DFT results

formula, space group, system, lab value, functional, remark, result
HfZrSe2Te2, No. 8, ε_biax = +1.5% in the (100) plane, -, optB86b-vdW, -, mean density of states in a window of roughly ±0.2 eV centred on E_F 0.144 states/eV per atom
Pb2Zn4S5Se, No. 160, in the Hg2Zn4S5Se lattice, -, PBEsol, -, lowest zone-center optical phonon frequency (negative if imaginary) -46.31 1/cm
TaNO, C2/m, -0.8% biaxial strain in the (001) plane, "TaNO (C2/m): a = 12.931, b = 3.874, c = 6.698 Å (powder X-ray diffraction, on the paper's own axes)", r2SCAN, -, lattice parameter a 12.96 Å; b-axis length 3.826 Å; c-axis lattice parameter 6.748 Å; density 8.783 g/cm³; mean nearest-neighbour (NN) spacing 1.937 Å; minimum first-shell coordination distance d_min of Ta 1.902 Å
SrMg2P2, No. 139, -, -, PBEsol, without LO-TO splitting, highest-frequency Γ mode without LO–TO splitting 351 1/cm